Formula	Symmetry	System	Method	Remark	Result	observed
Al$_2$O$_3$(11$\bar{2}$0) surface	R$\bar{3}$, no. 148	7.2 Å thick layer	PBE0@PBE	-	electron affinity 2.9 eV	Al2O3 (phase not stated): electron affinity 1 eV
δ-GaSe	P6$_3$mc, no. 186	sheet, thickness 1 layer	r2SCAN+D3(BJ)	-	cleavage energy 0.3 J/m2	-
KYS$_2$(11$\bar{2}$0) surface	R$\bar{3}$m, no. 166	6.1 Å thick layer	r2SCAN+D3(BJ)	-	electron affinity 2.3 eV	-
LaIrIn$_5$	P4/mmm, no. 123	-	DFT-PBEsol	-	density of states within about 0.4 eV of the Fermi level 0.369 states/eV per atom	-
Mg$_3$Li$_2$Au	P$\bar{3}$m1, no. 164	-	DFT-PBEsol	-	lattice constant a 4.638 Å; lattice constant c 5.725 Å	-
CaZn$_3$O$_4$(010) surface	Amm2, no. 38	3.9 Å thick layer	WC	doubtful: the cells may differ in a second way, such as a distortion that only some of them made, so their differences needn't come from the stated change	calculated band gap 0.0 eV	-
Fe$_2$PtNi(110) surface	Pmmm, no. 47	4.3 Å thick layer	PET-OMat-S (machine-learned potential)	-	surface energy 1.8 J/m2	-
BiSbTe$_3$	R3m, no. 160	sheet, thickness 1 layer	DFT (LDA)	-	electron affinity 4.5 eV	-
Ni3Ti-type HfPd$_3$	-	-	r2SCAN+D3(BJ)-ATM	-	density of states within about 0.4 eV of the Fermi level 0.147 states/eV per atom	-
GeSi$_2$(11$\bar{2}$0) surface	P3m1, no. 156	H-capped slab of thickness 3.9 Å	hybrid DFT (HSE06)	-	calculated band gap 2.9 eV	-
BaZn$_2$P$_2$	I4/mmm, no. 139	-	DFT (r2SCAN)	-	lattice constant a 4.002 Å; lattice constant c 13.28 Å; density 5.153 g/cm³; mean distance to the nearest neighbour 2.652 Å; shortest distance between two atoms 2.466 Å	a = 4.019, c = 13.228 Å (diffraction)
Pb5SnS4Se2	P1	neutral Pb vacancy (site 2 of 5), 36-atom cell, from the pure elements	DFT (LDA)	doubtful: it includes the strain energy of another functional's geometry	formation energy 1.9 eV	-
pyrite CuS$_2$(001) surface	-	11.5 Å thick layer	r2SCAN+D3(BJ)	-	density of states within about 0.2 eV of the Fermi level 0.427 states/eV per atom	-
Sr$_2$HfSnO$_6$	I4/m, no. 87	-	SevenNet-l3i5 (machine-learned potential)	doubtful: the cell and its end members may not have kept one structure	energy of mixing from SrSnO3 and SrHfO3 in the I4/mcm structure -14.66 meV/atom	-
FeCo2Pt3	C2/m	-	DFT-PBE	-	lattice constant a 8.409 Å; lattice constant b 3.820 Å; lattice constant c 5.355 Å; density 15.35 g/cm³; mean distance to the nearest neighbour 2.660 Å; β of the conventional cell 107.3 °	-
Zn$_2$SSe(010) surface	Cm, no. 8	9.7 Å thick layer	MACE-MPA-0 (machine-learned potential)	-	surface energy 0.3 J/m2	-
SiC	I$\bar{4}$m2, no. 119	B atom occupying a C lattice site, +1% (001) epitaxial strain, dopant fraction 1/27	DFT (r2SCAN)	doubtful: the moment doesn't fit the electron count, so bands are partly filled on this k-mesh	calculated widest gap near the Fermi level 1.065 eV; calculated gap between filled and empty levels 0.000 eV	undoped SiC (6H): band gap 3.0 eV (approximate value)
antifluorite Ir$_2$P	-	Te atom occupying a P lattice site, substitution level 1/8	DFT-PBE	-	density of states within about 0.4 eV of the Fermi level 0.315 states/eV per atom	-
CdHgS$_2$(11$\bar{2}$0) surface	P3m1, no. 156	8.3 Å thick layer	DFT-PBEsol	-	surface energy 0.3 J/m2	-
WSiC$_2$	P3m1, no. 156	neutral vacant C site (next to 1 Si and 3 W), supercell of 36 atoms	DFT-PBEsol	-	density of states within about 0.4 eV of the Fermi level 0.290 states/eV per atom	-
FeNiCu	P3m1, no. 156	Mn atom occupying a Fe lattice site, substitution level 1/9	DFT-PBEsol	-	substitution energy 0.3 eV	-
CuC$_2$N$_2$S$_2$	P$\bar{1}$, no. 2	sheet, 2 ML	PBE+D3(BJ)	not the ground state	electron affinity 5.8 eV	-
LiCd	R$\bar{3}$m, no. 166	-	RPBE	-	density of states within about 0.4 eV of the Fermi level 0.377 states/eV per atom	-
Na2Sb2TeSe3	Pm	-	MACE-MPA-0+D3(BJ) (machine-learned potential)	-	transverse speed of sound in a polycrystal 1.968 km/s; elastic Debye temperature 219.1 K	-